Simulation summary

Q: What does PBEsol give for trigonal Pb₃SSeTe in P3m1 (remark: doubtful: it includes the strain energy of another functional's geometry)?
A: The E_form is -0.46 eV per atom.

Q: What does PBE give for a (111)-oriented surface of CaF2-type NiSi₂ (9.4 Å thick)?
A: The N(E) within ~0.2 eV of E_F is 0.350 states/eV per atom.

Task: estimate the LDA result for a (010)-oriented surface of monoclinic In₂Te₂S in Cm (4.3 Å thick).
Answer: IP 5.49 eV

Q: What does revPBE+D3 give for a sheet of Hg3AsSe4I in P63mc (2 layers)?
A: The calculated band gap is 1.41 eV.
Experiment gives bulk Hg3AsSe4I (P63mc) a band gap of 2.13 eV (optical absorption).

Q: What does LDA give for In3GaN3As in Pm (remark: doubtful: it includes the strain energy of another functional's geometry)?
A: The E_form is -0.05 eV per atom.

Q: What does PBEsol give for Cd_Mg in tetragonal Na₄MgAu in I422 (substitution level 1/4)?
A: The a is 7.807 angstrom, the unit cell dimension c is 5.421 angstrom, the mean dopant–neighbour distance over the 2 closest atoms is 2.768 angstrom and the ΔV/V (per-atom volumes) is -0.633 %.

Task: estimate the PBEsol result for neutral V_Mg in orthorhombic MgFeF₄ in Cmmm (calculated in a cell of 24 atoms).
Answer: total magnetic moment per cell 18 Bohr magnetons and maximum site-projected spin moment 3.956 Bohr magnetons

Task: estimate the HSE06@PBE result for the (110) surface of vacancy-ordered double perovskite Cs2PtBr6 in Fm-3m (7.5 Å film).
Answer: electron affinity (EA) 4.48 eV